First-principles data

crystal & symmetry & case & theory & remark & V/N [Å^3/atom] & experiment \\
\hline
LaYCN2O2 & P3m1 & at 20 GPa & vdW-DF-cx & - & 13.3 & - \\
TaZnPtNi & I-4m2 & - & DFT-PBEsol & - & 14.0 & - \\
Hf$_2$V$_3$Ni & R-3m & - & r2SCAN+rVV10 & - & 15.4 & - \\
HfTi2Zn & P4/mmm & - & DFT (LDA) & - & 16.1 & - \\
Ti$_3$Ru & Immm & - & r2SCAN+D3(BJ)+SOC & - & 15.4 & - \\
TiFe$_2$Co$_2$Au & Imm2 & - & CHGNet 0.3.0 (machine-learned potential) & - & 12.9 & - \\
BaRh6Si4 & P-6m2 & - & BLYP & - & 16.3 & - \\
InSiTe$_3$ & P-31m & - & DFT (LDA) & - & 29.4 & - \\
Ti3Mo2Pt & P4/mmm & - & PET-OMat-S (machine-learned potential) & - & 15.8 & - \\
In$_2$GaAlP$_4$ & I-4 & - & MS-B86bl & - & 23.2 & - \\
CsCl-type TiRu & - & ε_[111] = -3%, uniaxial & DFT (LDA) & - & 13.7 & unstrained TiRu (Pm-3m): volume = 14.47 Å³/atom (diffraction) \\
barium zinc oxide (BaZnO$_2$) & Cmcm & (010) biaxial strain, ε = +2% & AM05 & - & 15.7 & unstrained BaZnO2 (P3121): volume = 16.84 Å³/atom (diffraction) \\
ZrTa$_3$Si$_4$Te$_4$ & I4mm & - & DFT (LDA) & - & 20.5 & - \\
Mg$_3$NiO$_4$ & Pm-3m & - & DFT-HSE06 & - & 9.2 & - \\
molybdenum(IV) telluride (MoTe$_2$) & Pnnm & - & MACE-MPA-0 (machine-learned potential) & - & 23.5 & MoTe2 (P63/mmc): volume = 24.96 Å³/atom (diffraction) \\
Ag$_2$GeTe$_2$Se & Cmc2$_1$ & - & r2SCAN+rVV10 & - & 28.8 & - \\
Fe$_2$Al$_3$ & P-3m1 & - & DFT-PBEsol & not the ground state & 14.1 & - \\
SrGe5Te6 & C2/m & - & DFT-PBEsol & - & 27.6 & - \\
RbCrS$_2$ & R3m & (10-10) biaxial strain, ε = +1% & DFT-PBEsol & - & 21.0 & - \\
InGa2AlP4 & P-4m2 & - & DFT-r2SCAN & - & 21.6 & - \\
WNi & Pmma & - & PET-OMat-S (machine-learned potential) & - & 13.3 & - \\
Ge$_3$C & Imm2 & - & DFT-PBEsol & - & 17.2 & - \\
G-phase MnAl$_{12}$ & - & - & DFT-r2SCAN & - & 15.7 & - \\
CsK$_2$Cu$_3$As$_2$ & R-3m & under an applied pressure of 2 GPa & WC & - & 23.5 & - \\
LaAu$_2$GeSi & I4mm & - & DFT-HSE06 & - & 20.1 & - \\
MgZnTe$_2$ & R3m & - & PET-OMat-S (machine-learned potential) & - & 32.0 & - \\
MgZn$_5$S$_4$Se$_2$ & P3m1 & - & PET-OMat-S (machine-learned potential) & - & 21.8 & - \\
LaThSe$_4$Cl$_4$ & C2 & - & rVV10 & - & 29.6 & - \\
Cu$_2$HgIn$_2$SeS$_4$ & Cm & - & DFT-r2SCAN & - & 22.8 & - \\
HgZn7S4Se4 & P3m1 & - & DFT (LDA) & - & 20.9 & - \\
K$_2$BaSnI$_6$ & R3 & ε_[11-20] = -0.8%, uniaxial & DFT-HSE06 & - & 49.6 & - \\
Ag$_8$SF$_6$ & R-3 & - & DFT-HSE06 & - & 16.7 & - \\